DFT results

Q: What does r²SCAN+D3(BJ)+SOC give for the (010) surface of CuAlSTe in Cc (15.9 Å film)?
A: The valence band maximum below the vacuum level is 5.33 eV.

Task: estimate the r2SCAN meta-GGA result for a neutral In antisite on the P site (InP) in In₅P₂AsSb₂ in Cm (supercell size: 30 atoms).
Answer: theoretical occupied-unoccupied gap 0.000 eV

Q: What does DFT-LDA give for the (010) surface of RbAg2Cl3 in Immm (8.2 Å film)?
A: The electron affinity (EA) is 4.01 eV.

Task: estimate the r2SCAN meta-GGA result for a (100)-oriented V₃Si₂ surface in P4/mbm (9.5 Å thick film).
Answer: electronic DOS in a window of about ±0.2 eV centered on the Fermi energy 0.731 states/eV per atom

Task: estimate the EV93 result for CdZn₅S₅Se in Cm.
Answer: theoretical max. energy gap near E_F 2.077 eV and theoretical occupied-unoccupied gap 2.077 eV

Q: What does HSE06 hybrid DFT give for Pb substituting for In (12-fold site) in LaFeIn5 in P4/mmm (1 in 20) (remark: not the ground state; doubtful: the cells may be in different spin or electronic states, so their differences needn't come from the stated change)?
A: The electronic DOS in a window of about ±0.4 eV centered on the Fermi energy is 0.417 states/eV per atom, the DOS spin polarization near E_F is -6.15 %, the total magnetic moment per cell is 10.59 μB and the highest spin magnetic moment among all atomic sites is 2.993 μB.

Task: estimate the MACE-MPA-0 (machine-learned potential) result for HfFeIr₂CoNiGa₂ in I2₁2₁2₁.
Answer: formation energy per atom -0.44 eV atom⁻¹

Experimentally, bulk CaRuO3 (Pnma) has a band gap of 0 eV (a metal, no gap).
Task: estimate the HSEsol result for a (001)-oriented orthorhombic perovskite CaRuO₃ surface (5.3 Å thick film) (remark: doubtful).
Answer: theoretical band gap 0.64 eV

Q: What does SOGGA give for Cl substituting for I (site 3 of 6) in ReI3 in P21/m (1 in 18) (remark: doubtful: it includes the strain energy of another functional's geometry)?
A: The substitution energy E_sub is -0.61 eV.

Q: What does r2SCAN meta-GGA give for a Li atom occupying a Ta lattice site (LiTa) in M-type GdTaO₄ (substituted fraction x = 1/4)?
A: The total magnetic moment per cell is 24 μB and the highest spin magnetic moment among all atomic sites is 6.928 μB.

Q: What does GGA-PBEsol give for Ti₄Fe₅Al in P4/mmm?
A: The lowest ω_opt(Γ) (< 0 if imaginary) is 78.30 cm^-1.

Task: estimate the BEEF-vdW result for Zn substituting for B in LiBaBO3 in P21/c (12.5% Zn).
Answer: total magnetic moment per cell 1 μB and highest spin magnetic moment among all atomic sites 0.296 μB

Task: estimate the r²SCAN+D3(BJ)-ATM result for a (112̄0)-oriented BaZnAl₂ surface in R3̄m (8.6 Å thick film).
Answer: surface energy σ 0.75 J/m2

Q: What does HSE06 hybrid DFT give for a Pb atom occupying a Ga lattice site (PbGa) (site 2 of 2) in GaAlB₂N₄ in P3m1 (x_Pb = 12.5%)?
A: The theoretical occupied-unoccupied gap is 1.162 eV, the total magnetic moment per cell is 1 μB and the highest spin magnetic moment among all atomic sites is 0.302 μB.

Q: What does GGA-PBEsol give for TaRhCu₄ in F4̄3m?
A: The formation energy per atom is -0.14 eV atom⁻¹.

Q: What does r2SCAN meta-GGA give for the (001) surface of Sc5Sb4Se in Immm (10.1 Å film)?
A: The surface energy σ is 1.14 J/m2.